Simulation summary

## FePSe (P2$_1$/c, #14)
HSE06 results
lattice parameter along the a axis: 5.651 Å
length of lattice vector b: 5.680 Å
cell length c: 5.721 Å
crystal density: 6.500 g/cm³
avg. NN distance r$_{NN}$: 2.277 Å
angle β between the conventional lattice vectors a and c: 112.7 deg
lab value: density 6.2 g/cm³ (arsenopyrite type, 298 K, X-ray density)

## Zr$_2$TiVS$_8$ (P$\bar{3}$m1, #164), 2 GPa
r2SCAN+D3(BJ) results
lattice parameter along the a axis: 3.493 Å
cell length c: 22.16 Å
crystal density: 3.814 g/cm³
avg. NN distance r$_{NN}$: 2.470 Å
shortest bond length from S to its first coordination sphere: 2.405 Å
longest S–X distance (X = first-shell neighbor): 2.522 Å

## C2H5N11O2 (P-1), at 1.5 GPa
HSE06+D3 results
lattice parameter along the a axis: 6.965 Å
length of lattice vector b: 7.101 Å
cell length c: 8.567 Å
crystal density: 1.847 g/cm³
avg. NN distance r$_{NN}$: 1.189 Å
shortest bond length from N to its first coordination sphere: 1.029 Å
lab value: C2H5N11O2 (P-1): a = 7.108, b = 7.304, c = 8.78 Å (single crystal, 153 K, single-crystal X-ray diffraction, on the paper's own axes)

## V2MoO8 (Cmm2), +2% biaxial strain in the (010) plane
r²SCAN results
lattice parameter along the a axis: 3.728 Å
length of lattice vector b: 19.00 Å
cell length c: 4.154 Å
crystal density: 3.678 g/cm³
avg. NN distance r$_{NN}$: 1.735 Å
shortest bond length from V to its first coordination sphere: 1.596 Å
lab value: V2MoO8 (Cmm2): a = 3.62, b = 19.4, c = 4.13 Å (diffraction, on the paper's own axes)

## C$_{18}$H$_{10}$F$_3$NO$_6$S$_4$ (P$\bar{1}$, #2), 2 GPa
rVV10 results
lattice parameter along the a axis: 7.709 Å
length of lattice vector b: 7.666 Å
cell length c: 16.14 Å
crystal density: 1.993 g/cm³
avg. NN distance r$_{NN}$: 1.278 Å
shortest bond length from O to its first coordination sphere: 1.222 Å
lab value: C18H10F3NO6S4 (P-1): a = 7.893, b = 8.096, c = 16.569 Å (single crystal, 300 K, single-crystal X-ray diffraction, on the paper's own axes)

## In$_4$Ga$_2$Se$_5$S (P3m1, #156)
HSE06+D3 results
lattice parameter along the a axis: 3.905 Å
cell length c: 25.21 Å
crystal density: 5.115 g/cm³
avg. NN distance r$_{NN}$: 2.561 Å
shortest bond length from In to its first coordination sphere: 2.521 Å
longest In–X distance (X = first-shell neighbor): 2.781 Å

## AuInGeSe$_2$S$_2$ (C2, #5), ε_[100] = -0.8%, uniaxial
HSE06 results
lattice parameter along the a axis: 7.834 Å
length of lattice vector b: 10.95 Å
cell length c: 5.574 Å
crystal density: 5.828 g/cm³
avg. NN distance r$_{NN}$: 2.349 Å
shortest bond length from Ge to its first coordination sphere: 2.235 Å

## In$_2$Al$_4$P$_3$Sb$_3$ (P3m1, #156)
r²SCAN results
lattice parameter along the a axis: 4.208 Å
cell length c: 20.74 Å
crystal density: 4.154 g/cm³
avg. NN distance r$_{NN}$: 2.498 Å

## Ga$_2$B$_3$NP$_4$ (R3m, #160)
r²SCAN results
lattice parameter along the a axis: 3.375 Å
cell length c: 41.92 Å
crystal density: 3.732 g/cm³
avg. NN distance r$_{NN}$: 1.955 Å

## V2Pt3S4Se6 (P3m1), -1.5% biaxial strain in the (0001) plane
r2SCAN+D3(BJ) results
lattice parameter along the a axis: 3.529 Å
cell length c: 27.76 Å
crystal density: 7.149 g/cm³
avg. NN distance r$_{NN}$: 2.446 Å
shortest bond length from Pt to its first coordination sphere: 2.392 Å
longest Pt–X distance (X = first-shell neighbor): 2.484 Å

## V$_3$Mo$_3$Si$_2$ (R32, #155)
r²SCAN results
lattice parameter along the a axis: 6.753 Å
cell length c: 8.270 Å
crystal density: 7.577 g/cm³
avg. NN distance r$_{NN}$: 2.449 Å
shortest bond length from Si to its first coordination sphere: 2.632 Å
longest Si–X distance (X = first-shell neighbor): 2.711 Å

## USiO4 (I41/amd)
PBEsol results
lattice parameter along the a axis: 6.950 Å
cell length c: 6.236 Å
crystal density: 7.278 g/cm³
avg. NN distance r$_{NN}$: 1.745 Å
lab value: a = 6.995, c = 6.263 Å (coffinite (zircon type), hydrothermally grown, X-ray powder diffraction), density 7.16 g/cm³ (coffinite)